DFT results

r2SCAN+D3(BJ)-ATM gives Rb<sub>2</sub>CdFCl<sub>3</sub> (space group Immm, No. 71) a conduction-band effective mass of 0.48 m0.
PBEsol predicts that a substitutional sulfur impurity at the tellurium site (12-fold site) in keithconnite (Pd<sub>20</sub>Te<sub>7</sub>) (1/14 substitution) has an a-axis length of 11.78 angstrom, a c lattice constant of 11.15 angstrom, an average bond length at the dopant site (12 nearest neighbors) of 2.827 angstrom and a volume change per atom of -0.704 %.
HISS gives a neutral silicon vacancy (site 2 of 12) in ordered Ge<sub>0.25</sub>Si<sub>0.75</sub> (space group Pm, No. 6) (supercell of 32 atoms) a computed maximum gap around the Fermi energy of 1.265 eV and a computed E<sub>LUMO</sub> − E<sub>HOMO</sub> of 1.265 eV.
HSE06 predicts that SrAl<sub>2</sub>TiO<sub>6</sub> (010) (space group C2/c, No. 15) (11.0-Å-thick slab) has an E<sub>vac</sub> − E<sub>CBM</sub> of 3.44 eV.
HSE06 gives a neutral iridium vacancy (site 2 of 3) in ordered LaIr<sub>2</sub>Sb<sub>0.5</sub>As<sub>1.5</sub> (space group P-4m2, No. 115) (30 atoms per supercell, pure elements as reference) (remark: doubtful: it includes the strain energy of another functional's geometry) a defect formation enthalpy ΔH<sub>f</sub> of 0.84 eV.
r²SCAN predicts that the (110) surface of Pd4CuAl3 (space group P4/mmm) (10.7 Å film) has a computed energy gap of 0.00 eV.
HSE06 gives Ta<sub>2</sub>SnO<sub>6</sub> (space group C2/m, No. 12) a computed energy gap of 3.40 eV.
PBEsol predicts that trimanganese dinitride (space group I4/mmm, No. 139) has an electronic DOS in a window of about ±0.4 eV centered on the Fermi energy of 0.640 states/eV per atom and a max. atomic spin moment m<sub>s</sub> of 2.447 Bohr magnetons. As measured, Mn3N2 (I4/mmm) has an ordered moment of 3.4 μB (for Mn, 11 K, neutron powder diffraction).
LDA gives a substitutional aluminum impurity at the cadmium site in Ca<sub>2</sub>CdAsSb (space group Cmc2<sub>1</sub>, No. 36) (1/6 substitution) a computed maximum gap around the Fermi energy of 0.495 eV and a computed E<sub>LUMO</sub> − E<sub>HOMO</sub> of 0.000 eV.
LDA predicts that a substitutional chlorine impurity at the nitrogen site in copper(I) tetracyanoborate (space group P-43m, No. 215) (1/16 substitution) (remark: doubtful: the run may have ended in a false, metastable or unconverged electronic or spin state) has a total spin moment m<sub>s</sub> of the cell of 0.000 Bohr magnetons and a max. atomic spin moment m<sub>s</sub> of 0.000 Bohr magnetons.
MACE-MPA-0+D3(BJ) (machine-learned potential) predicts that a neutral Te-on-Hg antisite (site 2 of 3) in Cd4Hg3Te7 (space group Imm2) (28-atom cell, from the pure elements) has a defect formation enthalpy ΔH<sub>f</sub> of 1.12 eV.
HSE06 gives lutetium dodecaboride (001) (space group Fm-3m, No. 225) (3.7-Å-thick slab) an electronic DOS in a window of about ±0.2 eV centered on the Fermi energy of 0.221 states/eV per atom.
HSE06 gives Si substituting for N (site 1 of 7) in Ga6AlN7 (space group R3m) (4.76% Si) (remark: doubtful: the k-mesh, or the interpolation on it, may be too coarse) a total spin moment m<sub>s</sub> of the cell of 0.000 Bohr magnetons and a max. atomic spin moment m<sub>s</sub> of 0.000 Bohr magnetons.
DD-r2SCANH predicts that a substitutional phosphorus impurity at the nitrogen site in ordered ZnGe<sub>0.5</sub>Si<sub>0.5</sub>N<sub>2</sub> (space group I-42m, No. 121) (1/16 substitution) has a computed maximum gap around the Fermi energy of 2.293 eV and a computed E<sub>LUMO</sub> − E<sub>HOMO</sub> of 2.293 eV.
HSE06 predicts that a substitutional arsenic impurity at the antimony site (8-fold site) in NaInSb (space group P1, No. 1) (1/12 substitution) has a substitution energy of -0.17 eV.
vdW-DF3-opt2 predicts that a substitutional tellurium impurity at the sulfur site (site 2 of 2) in Y<sub>8</sub>C<sub>3</sub>NS<sub>4</sub> (space group R-3m, No. 166) (1/8 substitution) has an electronic DOS in a window of about ±0.4 eV centered on the Fermi energy of 0.159 states/eV per atom.
optB88-vdW gives a neutral As-on-Al antisite (site 5 of 5) in InAl5As5Sb (space group Pm) (24-atom cell, from the pure elements) a defect formation enthalpy ΔH<sub>f</sub> of 2.31 eV.
HSE12s+SOC gives the (100) surface of MgNiIn (space group Pnma) (12.8 Å film) an electronic DOS in a window of about ±0.2 eV centered on the Fermi energy of 0.469 states/eV per atom.
PBEsol gives the (11-20) surface of SrCuO6I (space group P312) (10.3 Å film) a net magnetic moment μ of 0.06 Bohr magnetons per atom.
AM05 predicts that a substitutional germanium impurity at the bismuth site in bismuth indate (space group R3c, No. 161) (1/8 substitution) has a total spin moment m<sub>s</sub> of the cell of 0.998 Bohr magnetons and a max. atomic spin moment m<sub>s</sub> of 0.331 Bohr magnetons.
r²SCAN gives GdAgGe (space group P-62m, No. 189) a ΔE<sub>f</sub> of -0.67 eV per atom.
HSE06 predicts that Cs<sub>2</sub>GeF<sub>2</sub>Br<sub>3</sub>Cl (space group Fmm2, No. 42) has an average volume per atom of 32.9 Å3/atom.
HISS gives the (100) surface of SrCa2Cu9 (space group C2/m) (4.2 Å film) (remark: doubtful: it includes the strain energy of another functional's geometry) a surface energy γ of 0.84 J m-2.
r²SCAN predicts that D0a NbPt<sub>3</sub> has an average volume per atom of 15.7 Å3/atom. When NbPt3 (P21/m) is measured, the volume is 15.35 Å³/atom (diffraction).